DFT results

tetragonal nickel iron sulfide (Ni4FeS4) (space group I-42m) | r2SCAN meta-GGA | bulk modulus: 95 GPa
Ni2NbGa (space group P63/mmc) | r2SCAN meta-GGA | bulk modulus: 201 GPa
TiGe2O6 (space group C2/c) | r2SCAN meta-GGA | bulk modulus: 95 GPa
orthorhombic tantalum tungsten boride (TaWB2) (space group Amm2) | r2SCAN meta-GGA | bulk modulus: 330 GPa; vs observed: Ta0.5W0.5B (alloy, Cmcm): bulk modulus 337 GPa (radial X-ray diffraction in a diamond-anvil cell)
trigonal InGeSe3 (space group P-31m) | r2SCAN meta-GGA | bulk modulus: 23 GPa
orthorhombic ordered Mg0.5Zn0.5S (space group Pna21) | r2SCAN meta-GGA | bulk modulus: 68 GPa
tetragonal Ta2Ga5 intermetallic (space group P4/mbm) | r2SCAN meta-GGA | bulk modulus: 126 GPa
RbMoSbO6 (space group Imma) | r2SCAN meta-GGA | bulk modulus: 124 GPa
Pd2Zn (space group Pnma) | r2SCAN meta-GGA | bulk modulus: 166 GPa
hexagonal Hf5GaSn3 intermetallic (space group P63/mcm) | DFT (PBEsol) | bulk modulus: 126 GPa
trigonal scandium copper silicide (ScCu6Si2) (space group P-3m1) | r2SCAN meta-GGA | bulk modulus: 135 GPa
TlHPO3 (space group P21/c) | r²SCAN+rVV10 | bulk modulus: 26 GPa
cubic AgAuZn2 intermetallic (space group Fm-3m) | r2SCAN meta-GGA | bulk modulus: 124 GPa
cubic calcium lead oxide (Ca6PbO8) (space group Fm-3m) | r2SCAN meta-GGA | bulk modulus: 102 GPa
rhombohedral LiGe3SbTe5 (space group R3m) | r2SCAN meta-GGA | bulk modulus: 32 GPa
cubic Ni2SiO4 (space group Fd-3m) | r²SCAN+U | bulk modulus: 224 GPa; vs observed: bulk modulus 233 GPa (spinel (ringwoodite), anhydrous, K' fixed at 4.8)
cubic mercury chromium oxide (HgCr2O4) (space group Fd-3m) | r2SCAN meta-GGA | bulk modulus: 181 GPa
CsCl-type PdAl | r2SCAN meta-GGA | bulk modulus: 172 GPa
orthorhombic CaAuGa intermetallic (space group Pnma) | DFT (PBEsol) | bulk modulus: 73 GPa
Cu2InS3 (space group Cc) | r2SCAN meta-GGA | bulk modulus: 78 GPa
Y2CTe (space group P63/mmc) | r2SCAN meta-GGA | bulk modulus: 92 GPa
RuRh2 (space group I4/mmm) | r²SCAN+rVV10 | bulk modulus: 309 GPa
tetragonal copper magnesium indium selenide (CuMg2InSe4) (space group I-42m) | r2SCAN meta-GGA | bulk modulus: 55 GPa
monoclinic thallium mercury telluride (Tl2Hg3Te4) (space group C2/c) | r²SCAN+rVV10 | bulk modulus: 25 GPa
tetragonal ordered AlSb0.75As0.25 (space group I-42m) | r²SCAN+rVV10 | bulk modulus: 62 GPa
MnFe2Co3 (space group P4/mmm) | r2SCAN meta-GGA | bulk modulus: 206 GPa
La4O4SeS2 (space group Amm2) | r2SCAN meta-GGA | bulk modulus: 84 GPa
orthorhombic Cu2SnTeS2 (space group Imm2) | r2SCAN meta-GGA | bulk modulus: 64 GPa
tetragonal manganese aluminum silicide (Mn6AlSi) (space group P4/mmm) | r2SCAN meta-GGA | bulk modulus: 126 GPa
hexagonal LaMn2Ni3 intermetallic (space group P6/mmm) | r2SCAN meta-GGA | bulk modulus: 109 GPa
orthorhombic calcium titanium tin oxide (CaTi2SnO6) (space group Pmc21) | r2SCAN meta-GGA | bulk modulus: 122 GPa
monoclinic Zr4Co2In3Sn2 intermetallic (space group P2/m) | r2SCAN meta-GGA | bulk modulus: 99 GPa